{"compound": "BaBeSiO4", "space_group": "Cm", "method": "r2SCAN", "volume [Å³ per atom]": 13.7}
{"compound": "MgCdZn2S4", "space_group": "P-42m", "method": "mBEEF", "volume [Å³ per atom]": 22.1}
{"compound": "Al2Ga3N5", "space_group": "I-4m2", "system": "at p = 6 GPa", "method": "r2SCAN", "volume [Å³ per atom]": 10.7}
{"compound": "ScZn2", "space_group": "Cmmm", "method": "PBEsol", "volume [Å³ per atom]": 16.7}
{"compound": "HgCdTe2", "space_group": "I-42d", "method": "vdW-DF3-opt2", "volume [Å³ per atom]": 35.6}
{"compound": "Cr3Ge", "space_group": "Pm-3n", "system": "-1% (001) biaxial strain", "method": "PBEsol", "volume [Å³ per atom]": 11.4}
{"compound": "orthorhombic perovskite lanthanum yttrium oxide", "method": "r2SCAN+rVV10", "volume [Å³ per atom]": 15.1}
{"compound": "Al4GaN2Sb3", "space_group": "I-4m2", "method": "AM05", "volume [Å³ per atom]": 19.4}
{"compound": "ZrHfSi2O8", "space_group": "I-4m2", "method": "r2SCAN", "volume [Å³ per atom]": 10.9}
{"compound": "niobium indium carbide (Nb2InC)", "space_group": "R3m", "method": "BEEF-vdW", "volume [Å³ per atom]": 16.0}
{"compound": "Ti2TaMo3", "space_group": "Cmm2", "method": "EAM (force field)", "volume [Å³ per atom]": 16.6}
{"compound": "Al5In2As4Sb3", "space_group": "R3m", "method": "N12", "volume [Å³ per atom]": 26.5}
{"compound": "B4P2AsSb", "space_group": "Amm2", "system": "at p = 2.5 GPa", "method": "GFN1-xTB (tight binding)", "volume [Å³ per atom]": 13.1}
{"compound": "InAg3Au2", "space_group": "P-6m2", "method": "r2SCAN", "volume [Å³ per atom]": 18.3}
{"compound": "Na2YBiTe4", "space_group": "P2/m", "system": "-1% biaxial strain in the (100) plane", "method": "r2SCAN", "volume [Å³ per atom]": 32.1}
{"compound": "Mn2SrSb2", "space_group": "P-3m1", "system": "-2% (0001) biaxial strain", "method": "HISS", "remark": "not the ground state; doubtful: it relaxed to a cell whose proportions differ from the given one's by over 8%", "volume [Å³ per atom]": 28.9}
{"compound": "CrB-type calcium monosilicide", "system": "-1% uniaxial deformation along [100]", "method": "TPSS", "volume [Å³ per atom]": 23.6, "experiment": "unstrained CaSi (Cmcm): volume = 24.22 Å³/atom (diffraction)"}
{"compound": "K3ClBr2", "space_group": "P-3m1", "method": "WC", "volume [Å³ per atom]": 33.5}
{"compound": "KHI2", "space_group": "C2/c", "method": "r2SCAN+D3(BJ)-ATM", "volume [Å³ per atom]": 38.0}
{"compound": "anatase titanium dioxide", "system": "+1.5% uniaxial deformation along [100]", "method": "r2SCAN+D3(BJ)", "volume [Å³ per atom]": 11.4, "experiment": "unstrained TiO2 (I41/amd): volume = 11.17 Å³/atom (diffraction)"}
{"compound": "Ag2Zn3Sr", "space_group": "P6/mmm", "method": "vdW-DF-cx", "volume [Å³ per atom]": 19.1}
{"compound": "Al3Co2Rh", "space_group": "P4/mmm", "method": "r2SCAN", "volume [Å³ per atom]": 12.0}
{"compound": "NiAs-type CuSn", "space_group": "P6_3/mmc", "system": "-2.4% (10-10) biaxial strain", "method": "PET-OMAD-S (machine-learned potential)", "volume [Å³ per atom]": 17.8, "experiment": "unstrained CuSn (P63/mmc): volume = 19.33 Å³/atom (diffraction)"}
{"compound": "B2AsN", "space_group": "P-4m2", "system": "at p = 2 GPa", "method": "PBEsol", "volume [Å³ per atom]": 9.3}
{"compound": "AuPt5", "space_group": "P4/mmm", "system": "+2.4% (001) biaxial strain", "method": "r2SCAN+SOC", "volume [Å³ per atom]": 15.8}
{"compound": "SrTlSCl", "space_group": "R3m", "method": "sX-LDA", "volume [Å³ per atom]": 29.5}
{"compound": "MoW2Ta2N5", "space_group": "P3m1", "system": "+0.8% uniaxial deformation along [0001]", "method": "PET-OMat-S (machine-learned potential)", "volume [Å³ per atom]": 10.6}
{"compound": "InFe", "space_group": "Cmmm", "method": "PBEsol", "volume [Å³ per atom]": 17.4}
{"compound": "Ru2SiGe3", "space_group": "P3m1", "method": "r2SCAN", "volume [Å³ per atom]": 17.0}
{"compound": "Rb2HfIBr5", "space_group": "I4mm", "method": "PET-OMAD-S (machine-learned potential)", "volume [Å³ per atom]": 34.8}
{"compound": "InNaRb2Cl4", "space_group": "P2/m", "method": "HSEsol", "volume [Å³ per atom]": 30.9}
{"compound": "GaScN2", "space_group": "Pmm2", "method": "PBEsol", "volume [Å³ per atom]": 10.3}